First-principles data

At the PBEsol level, FeRbCs$_{2}$F$_{6}$ in I4/m (AFM, alternating (001) planes) shows a magnetic moment of 0.00 μB/atom.
At the PET-OMAD-S (machine-learned potential) level, ordered InP$_{0.25}$As$_{0.5}$Sb$_{0.25}$ in I-4 shows a bulk modulus of 53 GPa.
As measured, Al (Fm-3m) has a shear modulus of 27 GPa (fcc) and a Young's modulus of 70 GPa (bulk). At the HSE06 level, Al (aluminum) in Fm-3m (remark: doubtful: the k-mesh, or the interpolation on it, may be too coarse) shows a shear modulus (Hill average) of 23.08 GPa and a Young's modulus (Hill average) of 63.29 GPa.
At the AM05 level, La4O3 in I4/mmm (-0.5% biaxial strain in the (001) plane) shows a theoretical band gap of 0.00 eV.
At the r2SCAN level, V$_{2}$LuLaO$_{8}$ in I-4m2 (-2.4% biaxial strain parallel to (100)) (remark: doubtful) shows a hole mass (harmonic mean over directions) of 1.479 m_e.
At the PBEsol level, Sr$_{2}$NiWO$_{6}$ (strontium nickel tungstate) in I4/m (-1% uniaxial strain parallel to [001]) shows a magnetic moment of 0.20 μB/atom.
At the r²SCAN+D3(BJ) level, C16H11ClO in P1 (+1.5% uniaxial strain along [010]) shows a hole mass (harmonic mean over directions) of 2.818 m_e, an energy relative to the unstrained cell of 0.045 meV/atom and a uniaxial stress, positive in tension of 0.148 GPa.
At the MVS level, SrY4Se5 in R-3m (+1.5% shear strain between [0001] and [1-100]) shows a density of states within about 0.2 eV of the Fermi level of 0.369 states/eV per atom.
In experiments on SrAuBi (P63/mmc), the volume is 28.80 Å³/atom (diffraction). According to r2SCAN, SrAuBi in P-6m2 has a volume of 30.7 Å³/atom.
At the PBEsol level, WTiRb$_{2}$N$_{4}$ in I-4 (+1% biaxial strain parallel to (001)) shows a volume of 18.5 Å³/atom.
According to MACE-MPA-0 (machine-learned potential), RuCaSrBaO$_{6}$ in F-43m (remark: not the ground state) has a formation energy of -2.30 eV/atom.
According to r²SCAN+D3(BJ), GaTa$_{2}$Se$_{2}$ in R-3m (+0.75% biaxial strain parallel to (0001)) has a volume of 19.6 Å³/atom.
At the PET-MAD-S 1.6 (machine-learned potential) level, Sn$_{2}$Rh in Fm-3m shows a longitudinal speed of sound in a polycrystal of 3.991 km/s, a transverse speed of sound in a polycrystal of 1.916 km/s and an elastic Debye temperature of 232.0 K.
According to MS-B86bl, ordered PtS$_{1.5}$Se$_{0.25}$Te$_{0.25}$ in P3m1 has a density of states within about 0.4 eV of the Fermi level of 0.162 states/eV per atom.
At the HISS level, GdPdAl in P-62m shows a magnetic moment of 2.47 μB/atom.
According to PBEsol, Ca$_{2}$LiGe$_{3}$Al$_{4}$ in P-4m2 has a formation energy of -0.28 eV/atom.
At the HSEsol level, rock-salt radium oxide shows a Poisson's ratio (Hill average) of 0.301, a longitudinal speed of sound in a polycrystal of 3.683 km/s, a transverse speed of sound in a polycrystal of 1.965 km/s and an elastic Debye temperature of 231.2 K.
According to HSE06, K$_{2}$MoOCl$_{5}$ (potassium oxopentachloromolybdate(V)) in I4mm (under uniaxial strain of -3% in the [100] direction, other dimensions fixed) has a largest spin moment on one atom of 0.901 μB.
At the r2SCAN level, BiScSr$_{2}$O$_{6}$ in Fm-3m shows a formation energy of -2.66 eV/atom.
At the r2SCAN level, Al$_{5}$InP$_{6}$ in C222 (-2.25% biaxial strain parallel to (001)) shows a hole mass (harmonic mean over directions) of 0.372 m_e, an energy relative to the unstrained cell of 9.372 meV/atom and a mean in-plane stress, positive in tension of -3.187 GPa.
According to HSE06, Lu$_{3}$O$_{4}$At in P4/mmm has a volume of 17.7 Å³/atom.
At the PBEsol level, NiRh$_{5}$ in Cmmm (constrained to the Rh$_{5}$Pt lattice) shows a density of states within about 0.2 eV of the Fermi level of 1.766 states/eV per atom, a spin polarisation near the Fermi level of 6.03 %, a shear modulus (Hill average) of 121.6 GPa, a Young's modulus (Hill average) of 306.2 GPa, a largest spin moment on one atom of 0.306 μB and a Poisson's ratio (Hill average) of 0.259.
According to PBEsol, ordered Cu$_{2}$Zn$_{0.5}$Cd$_{0.5}$SnS$_{4}$ in C2 (-1% biaxial strain parallel to (001)) has an energy relative to the unstrained cell of 1.699 meV/atom and a mean in-plane stress, positive in tension of -1.267 GPa.
As measured, unstrained NbTe4 (P4/mcc) has a band gap of 0 eV (metallic, no gap). According to rSCAN, NbTe$_{4}$ (niobium tetratelluride) in P4/mcc (+0.75% uniaxial strain parallel to [001]) has a theoretical band gap of 0.00 eV.
At the optB86b-vdW level, BaSrCo4P8 in P4/mmm (+2% biaxial strain in the (001) plane) (remark: doubtful) shows an energy relative to the unstrained cell of 8.235 meV/atom.
According to PET-MAD-S 1.6 (machine-learned potential), Pb$_{3}$Ni$_{2}$IrLa$_{3}$ in P-62m (-0.75% biaxial strain parallel to (0001)) has a volume of 23.7 Å³/atom.
At the r2SCAN level, Zn$_{7}$BaO$_{8}$ in P3m1 shows an electron effective mass of 0.22 m_e.
At the r²SCAN+D3(BJ) level, CO$_{2}$ (carbon dioxide) in P4$_{2}$/mnm shows a theoretical band gap of 7.29 eV.
Measurements on K2Ti4O9 (C2/m) find a band gap of 3.54 eV (optical absorption edge). At the DD-r²SCANH level, K$_{2}$Ti$_{4}$O$_{9}$ (potassium tetratitanate) in C2/m shows a theoretical smallest direct gap of 6.053 eV.
At the HSE06 level, Zn$_{3}$Cd$_{2}$MgS$_{6}$ in P3m1 shows a volume of 22.2 Å³/atom.
According to rev-vdW-DF2, Zn$_{5}$MgSe$_{2}$Te$_{4}$ in P3m1 has a hole mass (harmonic mean over directions) of 0.281 m_e.
According to HSE06, Al$_{5}$NiPt$_{2}$Co$_{2}$ in Amm2 (-1.2% uniaxial strain parallel to [010]) has a density of states within about 0.2 eV of the Fermi level of 0.200 states/eV per atom and a spin polarisation near the Fermi level of 12.73 %.